First-principles data

r²SCAN gives HfPd5Bi2 [I4/mmm] a mean atomic volume of 20.9 Å^3/atom.
r2SCAN+rVV10 gives YWB4 [Cmmm] a mean atomic volume of 10.6 Å^3/atom.
GGA-PBEsol predicts that Tl3HgCdTa3O14 [C2/c] has a mean atomic volume of 13.1 Å^3/atom.
r²SCAN gives La6NiCu2Ge3 [P2_1/m] a mean atomic volume of 26.1 Å^3/atom.
r²SCAN gives cubic perovskite BaNbO3 a mean atomic volume of 13.8 Å^3/atom. In experiments on it, the volume is 13.18 Å³/atom (diffraction).
r²SCAN predicts that Mg3Ga4Al2Te12 [P1] has a mean atomic volume of 34.8 Å^3/atom.
r2SCAN+rVV10 predicts that Cs3K(TeO3)2 [P321] has a mean atomic volume of 23.5 Å^3/atom.
r2SCAN+rVV10 predicts that KSrCaYTe4 [R3m] has a mean atomic volume of 35.3 Å^3/atom.
r²SCAN predicts that MgAl6O10 [Cm] has a mean atomic volume of 9.3 Å^3/atom.
r²SCAN predicts that TiMnAs [Pnma] has a mean atomic volume of 14.6 Å^3/atom.
r²SCAN predicts that Ta3Au2C2 [P-3m1] has a mean atomic volume of 14.2 Å^3/atom.
B3LYP predicts that TlCu16B15S32 [P-4] has a mean atomic volume of 15.3 Å^3/atom.
r²SCAN predicts that Cu3Rh2IrO6 [C2/m] has a mean atomic volume of 11.9 Å^3/atom.
r²SCAN gives Mn4Ni7Si6 [Im-3m] a mean atomic volume of 12.2 Å^3/atom.
r2SCAN+rVV10 predicts that Ca3GeSe2S2 [P2_1] has a mean atomic volume of 24.3 Å^3/atom.
HSEsol predicts that LiLaAg15Ga8Al7Se32 [P2] has a mean atomic volume of 24.4 Å^3/atom.
r²SCAN gives KBaB6Se [C222_1] a mean atomic volume of 16.0 Å^3/atom.
r2SCAN+rVV10 predicts that Rb4Tl2PbHg8CdS16 [F222] has a mean atomic volume of 28.1 Å^3/atom.
r²SCAN gives CaY7SbSi3O20 [P1] a mean atomic volume of 13.7 Å^3/atom.
r²SCAN gives YAl2Ge2 [P-3m1] a mean atomic volume of 20.7 Å^3/atom. When YAl2Ge2 (P-3m1) is measured, the volume is 20.52 Å³/atom (diffraction).
r2SCAN+rVV10 gives LaInSeS2 [Pnma] a mean atomic volume of 24.5 Å^3/atom.
r²SCAN predicts that LuAl26B54 [P6/mmm] has a mean atomic volume of 8.6 Å^3/atom.
DFT-LDA gives CuAu3Al2 [Pmn21] a mean atomic volume of 14.8 Å^3/atom.
r2SCAN+rVV10 predicts that YInTe2 [P6_3/mmc] has a mean atomic volume of 33.4 Å^3/atom.
r2SCAN+rVV10 predicts that Mg8MoCd7Sn15BAs32 [P1] has a mean atomic volume of 26.9 Å^3/atom.
r²SCAN gives KCu [Fm-3m] (no spin) a mean atomic volume of 37.7 Å^3/atom.
r²SCAN predicts that BaMgSi4O10 [P4/ncc] has a mean atomic volume of 14.3 Å^3/atom.
r2SCAN+rVV10 gives GeSeS [P2_1/c] a mean atomic volume of 25.7 Å^3/atom.
r2SCAN+rVV10 predicts that Na6Ca(SO4)4 [P-1] has a mean atomic volume of 12.4 Å^3/atom.
GGA-PBEsol predicts that Zr3Os3BP2 [P-62m] has a mean atomic volume of 14.5 Å^3/atom.
r2SCAN+U+rVV10 predicts that MnSi2O6 [P-1] has a mean atomic volume of 11.6 Å^3/atom.
r²SCAN predicts that CuInPb2 [P4/nmm] has a mean atomic volume of 25.0 Å^3/atom.